DFT results

Calculations on Mg2GeSnO6 (space group R3) with SevenNet-0+D3(BJ) (machine-learned potential) yield a mean atomic volume of 10.7 Å³/atom.
Calculations on TiSnPb2O6 (space group Pmm2, no. 25) with r²SCAN yield a me* of 0.80 mₑ.
Calculations on alpha-Zr (space group P63/mmc) with optB88-vdW yield a mean atomic volume of 23.1 Å³/atom. Measurements on it find a volume of 23.28 Å³/atom (diffraction).
With mBJ, we obtain for AlGaIn2O6 (space group P-6m2, no. 187) (using the Sc2GaAlO6 cell parameters) a me* of 0.36 mₑ.
Calculations on FeCrCN (space group P3m1, no. 156) (-1.6% (0001) biaxial strain) with PBE yield a mean atomic volume of 9.6 Å³/atom.
Calculations on TiSiO4 (space group Cmmm, no. 65) with PBE yield a mean atomic volume of 9.4 Å³/atom.
Calculations on W3MoS4Se4 (space group P3m1) (-2.4% uniaxial strain along [1-100]) with PBE+D3(BJ) yield a mean atomic volume of 18.3 Å³/atom.
With Tersoff (force field), we obtain for Ge7Si5 (space group Cm) (+1.5% shear strain between [001] and [010]) an E_strained − E_unstrained of 0.826 meV atom⁻¹ and a shear stress component of 0.818 GPa.
With revTPSS, we obtain for Sn3Ge2 (space group P4/mbm, no. 127) (-0.5% [110] uniaxial strain) a mean atomic volume of 23.1 Å³/atom.
With r²SCAN, we obtain for WNb (space group R-3m, no. 166) a density of states within about 0.2 eV of the Fermi energy of 0.863 states/eV per atom.
With PBEsol, we obtain for zinc-blende BP (space group F-43m) an average electronic part of the relative permittivity of 9.305. Experiment gives it an electronic permittivity of 8.2 (zinc-blende).
Calculations on GeSi9 (space group Cm, no. 8) (-1% [010] uniaxial strain) with GFN1-xTB (tight binding) yield a mean atomic volume of 22.1 Å³/atom.
With PBEsol, we obtain for PbHgMn4 (space group P-6m2, no. 187) (+2.4% (10-10) biaxial strain) a density of states within about 0.2 eV of the Fermi energy of 0.921 states/eV per atom, a spin polarization ratio near the Fermi energy of 14.30 %, a largest single-site spin moment (m_max) of 3.497 μ_B and an average in-plane stress (tensile positive) of 3.376 GPa.
Calculations on cubic SnBaO3 (+1% (111) biaxial strain) with PBEsol yield a unit-cell parameter a of 4.143 angstrom, a mass density of 7.103 g/cm^3, an average nearest-neighbor distance of 2.240 angstrom, a min. Sn–1NN distance of 2.071 angstrom, a first-shell Sn bond distance (max.) of 2.071 angstrom and a relative change in the (111) interplanar spacing of -0.601 %. Experimentally, unstrained SnBaO3 (Pm-3m) has a = 4.13 Å (powder XRD). Experimentally, unstrained SnBaO3 (cubic perovskite, Pm-3m) has a density of 7.23 g/cm³ (calculated from measured lattice constant).
Calculations on a 2D form of PtSSe with LDA yield an electron affinity of 4.64 eV.
Calculations on bcc Sb with PET-MAD-S 1.6 (machine-learned potential) yield a relative energy E_rel (reference: I41/amd structure) of 187.9 meV atom⁻¹.
With PBE0, we obtain for Sc2CH2 (space group I-4m2, no. 119) a computed min. direct gap of 3.086 eV.
With PET-OMAD-S (machine-learned potential), we obtain for ZrHfO4 (space group P21/m, no. 11) a mean atomic volume of 11.0 Å³/atom.
Calculations on GeSi2N4 (space group Pm, no. 6) (external pressure of 10 GPa) with PBEsol yield a unit-cell parameter a of 7.646 angstrom, a unit-cell edge length b of 2.942 angstrom, a c of 7.699 angstrom, a mass density of 4.080 g/cm^3, an average nearest-neighbor distance of 1.739 angstrom and a min. N–1NN distance of 1.708 angstrom.
Calculations on cubic TiBaO3 with HSE06 yield a computed band gap of 3.00 eV. Experimentally, it has a band gap of 3.41 eV (thermal gap from high-temperature equilibrium conductivity (above 600 C), conductivity minimum vs PO2).
Calculations on LaFe5 (space group P6/mmm) with vdW-DF-C09 yield a density of states within about 0.2 eV of the Fermi energy of 1.148 states/eV per atom, a spin polarization ratio near the Fermi energy of -13.94 % and a largest single-site spin moment (m_max) of 2.015 μ_B.
Calculations on 3R-MoS2 (space group R3m, no. 160) (shear strain of +0.75% between the [0001] and [11-20] directions) with SevenNet-l3i5+D3(BJ) (machine-learned potential) yield an E_strained − E_unstrained of 0.041 meV atom⁻¹ and a shear stress component of 0.099 GPa.
With SevenNet-0 (machine-learned potential), we obtain for NbBiLi2O6 (space group R-3, no. 148) a Hill shear modulus of 57.98 GPa, a Young's modulus (Voigt–Reuss–Hill average) of 144.1 GPa, an elastic stiffness coefficient c11 of 172.0 GPa, an elastic stiffness coefficient c12 of 47.58 GPa, an elastic stiffness coefficient c13 of 60.33 GPa and an elastic stiffness coefficient c33 of 158.5 GPa.
Calculations on filled skutterudite Fe4LaSb12 (+0.75% (111) biaxial strain) with MACE-MPA-0 (machine-learned potential) yield an E_strained − E_unstrained of 1.327 meV atom⁻¹ and an average in-plane stress (tensile positive) of 1.242 GPa.
With rev-vdW-DF2, we obtain for ReCl6 (space group R-3, no. 148) (external pressure of 4 GPa) a mean atomic volume of 20.6 Å³/atom.
Calculations on Sn2GeSi7 (space group Cm, no. 8) (-2% (010) biaxial strain) with PBEsol (remark: doubtful: the gap is so narrow that the bands may be inverted) yield a reciprocal of the direction-averaged inverse hole effective mass of 0.170 mₑ.
Calculations on ZnCd3SeTe3 (space group R3m, no. 160) with PET-OMat-S (machine-learned potential) yield an elastic stiffness coefficient c44 of 13.22 GPa, a Poisson's ratio (Voigt–Reuss–Hill average) of 0.326, an isotropic aggregate VP of 3.270 km/s, a polycrystalline transverse sound velocity of 1.660 km/s and a Debye temperature ΘD from the average sound velocity of 172.8 K.
Calculations on CoPtGeSi (space group P21/m, no. 11) with r²SCAN (remark: doubtful: it includes the strain energy of another functional's geometry) yield a ΔEf of -0.47 eV per atom.
Calculations on B2 PdAl (+1.6% [110] uniaxial strain) with MEAM (force field) yield an E_strained − E_unstrained of 1.263 meV atom⁻¹ and a stress along the uniaxial loading direction (positive for tension) of 1.940 GPa.
With PBE, we obtain for Al2ScYN4 (space group Cmmm, no. 65) a unit-cell parameter a of 6.330 angstrom, a unit-cell edge length b of 8.935 angstrom, a c of 3.162 angstrom, a mass density of 4.528 g/cm^3, an average nearest-neighbor distance of 2.209 angstrom and a min. Al–1NN distance of 2.235 angstrom.
With PBEsol, we obtain for LiAsF4 (space group Cmmm, no. 65) (external pressure of 8 GPa) a mean atomic volume of 10.9 Å³/atom.
With PBEsol, we obtain for AlGaIn2S6 (space group Cm, no. 8) (+2% (010) biaxial strain) a first-shell In bond distance (max.) of 2.965 angstrom and a relative change in the (010) interplanar spacing of -0.581 %.